First-principles data

* YNiCuZn in R3m, (11-20) surface, 4.1 Å film: HSE06 (remark: doubtful: it includes the strain energy of another functional's geometry) surface energy 1.28 J/m2
* triclinic Sc$_8$Hf$_2$Zr in P$\bar{1}$: LDA (remark: doubtful: it includes the strain energy of another functional's geometry) formation energy 0.09 eV/atom
* Mn2Co3Ge in P-3m1: r2SCAN (remark: doubtful: it includes the strain energy of another functional's geometry) formation energy -0.26 eV/atom
* orthorhombic KAgF$_3$ in Pnma: r2SCAN volume 15.8 Å³/atom; vs measured: volume = 16.09 Å³/atom (293 K, diffraction)
* Y6Bi5Te in C2/m, (010) surface, 6.6 Å film: HISS work function 3.73 eV
* trigonal InGeTe$_3$ in P$\bar{3}$1m, freestanding sheet, 1 layer: r2SCAN (remark: doubtful: it includes the strain energy of another functional's geometry) formation energy -0.25 eV/atom
* rhombohedral ordered In$_3$Se$_{0.75}$S$_{0.25}$ in R$\bar{3}$m: r²SCAN+rVV10 density of states within about 0.4 eV of the Fermi level 0.358 states/eV per atom
* Ba4Si2Te7S in Pm: r2SCAN mean electron effective mass 0.52 m_e
* corundum-type V$_2$O$_3$ in R$\bar{3}$c, (11$\bar{2}$0) surface, 7.2 Å film: PBEsol net magnetic moment 0.13 μB/atom
* orthorhombic FeCo$_2$B$_4$ in Immm: HSE06 net magnetic moment 0.55 μB/atom
* Fe2Al in P-3m1, (0001) surface, 10.2 Å film: PBEsol density of states within about 0.2 eV of the Fermi level 0.564 states/eV per atom, spin polarisation near the Fermi level -18.69 %, largest spin moment on one atom 2.385 μB, magnetocrystalline anisotropy (positive for an easy axis) -0.047 meV/atom, orbital moment of the most magnetic element 0.052 μB
* Rh2Ni2AsP in P4mm, neutral Rh-on-As antisite, 24-atom cell: r2SCAN spin polarisation near the Fermi level -18.56 %, net spin moment of the cell 3.99 μB, largest spin moment on one atom 1.317 μB
* CdSn3Se4 in R-3m, (10-10) surface, 6.0 Å film: vdW-DF3-opt1 electron affinity 4.77 eV
* monoclinic TaNb$_2$W$_8$ in C2/m, (001) surface, 13.7 Å film: HSE06 work function 3.80 eV
* trigonal W$_2$RuNi$_2$Si$_4$ in P3m1, (11$\bar{2}$0) surface, 3.9 Å film: r²SCAN+rVV10 calculated band gap 0.00 eV
* tetragonal LaHf$_2$Pd$_9$ in P4/mmm, Au$_{\mathrm{Pd}}$ (site 1 of 4), 1 in 18: HSE06 density of states within about 0.4 eV of the Fermi level 0.081 states/eV per atom